{"formula": "chalcanthite (CuSO4·5H2O)", "xc": "PBE+D3", "net spin moment [Bohr magnetons per atom]": 0.05}
{"formula": "tetragonal CsO2", "xc": "optB88-vdW", "net spin moment [Bohr magnetons per atom]": 0.33}
{"formula": "Ti5Si3", "sg": "P63/mcm", "xc": "BEEF-vdW", "net spin moment [Bohr magnetons per atom]": 0.00}
{"formula": "tetragonal Mo2N", "xc": "LAK", "net spin moment [Bohr magnetons per atom]": 0.00}
{"formula": "C15 LaPt2", "xc": "HSEsol", "net spin moment [Bohr magnetons per atom]": 0.00}
{"formula": "BaEu2ZnO5", "sg": "Pnma, no. 62", "xc": "DFT (LDA)", "net spin moment [Bohr magnetons per atom]": 1.33}
{"formula": "T′-phase Nd2CuO4", "xc": "r²SCAN0", "remark": "in its own antiferromagnetic order; 4f moments left out", "net spin moment [Bohr magnetons per atom]": 0.00}
{"formula": "CdI2-type TiTe2", "xc": "HSE06+D3", "net spin moment [Bohr magnetons per atom]": 0.00}
{"formula": "trirutile CoSb2O6", "xc": "AM05", "remark": "in its own antiferromagnetic order", "net spin moment [Bohr magnetons per atom]": 0.00}
{"formula": "CrB", "sg": "Cmcm", "xc": "revTPSS", "net spin moment [Bohr magnetons per atom]": 0.00}
{"formula": "hexagonal close-packed Tm", "xc": "RPBE", "remark": "4f moments left out", "net spin moment [Bohr magnetons per atom]": 0.00, "experimental value": "saturation moment per atom 7.14 μB (low-temperature saturation magnetization)"}
{"formula": "pyrite-type MnTe2", "xc": "BLYP", "remark": "in its own antiferromagnetic order", "net spin moment [Bohr magnetons per atom]": 0.00}